Within r2SCAN, Rb2TiCl4Br2 (1 0 0) (I4/mmm) (10.7-Å-thick slab) is found to have a calculated E_gap of 2.1 eV.

NaLi3B4C4 (P-6m2) was studied in PBEsol, where its incompressibility equals 151 GPa.

The (100) surface of RbCaCl3 (I4/mcm) (11.0 Å film) was studied in r2SCAN, where its IP equals 7.3 eV.

Within HSE06, Ga3AlN2P2 (R3m) is found to have an E_f of -0.3 eV atom⁻¹.

Within r2SCAN, Co substituting for Zn in ZnTe (P6422) (1 in 12) is found to have an energy of substitution of 1.1 eV.

Within r²SCAN+SOC, the (0001) surface of RuRh3 (P63/mmc) (8.6 Å film) is found to have a work function Φ of 5.2 eV.

NbS2 (P-6m2) was studied in r2SCAN, where its electronic DOS in a window of about ±0.4 eV centered on the Fermi energy equals 0.702 states/eV per atom.

Within HSE06, Se substituting for Cu in chalcopyrite CuGaTe2 (I-42d) (1 in 16) (remark: doubtful) is found to have a calculated maximum gap around the Fermi energy of 0.688 eV. In experiments on CuGaTe2 (I-42d), the band gap is 1.24 eV (300 K, p-type).

Within r2SCAN, neutral Zn_Ge in Ca3ZnAl3Ge2 (P-62m) (27-atom host supercell) is found to have an electronic DOS in a window of about ±0.4 eV centered on the Fermi energy of 0.305 states/eV per atom.

A vanadium atom occupying a Ta lattice site in M-YTaO4 (on 1 of 4 sublattice sites) was studied in r²SCANh, where its calculated maximum gap around the Fermi energy equals 4.047 eV and its calculated energy gap between occupied and unoccupied states equals 4.047 eV. In the lab, undoped YTaO4 (C2/c) shows a band gap of 5.0 eV (transmittance).

S_O (site 1 of 2) in Li2H4O2BrI (Pmm2) (on 1 of 8 sublattice sites) was studied in HSE06 (remark: doubtful: it includes the strain energy of another functional's geometry), where its energy of substitution equals 3.1 eV.

Lu2V2SeO7 (P1) (closely spaced dopants) was studied in PBEsol, where its net spin magnetic moment per cell equals 2 μB, its largest local spin magnetic moment μ_spin equals 0.701 μB and its E(pair) − E(isolated defects) equals -0.804 eV.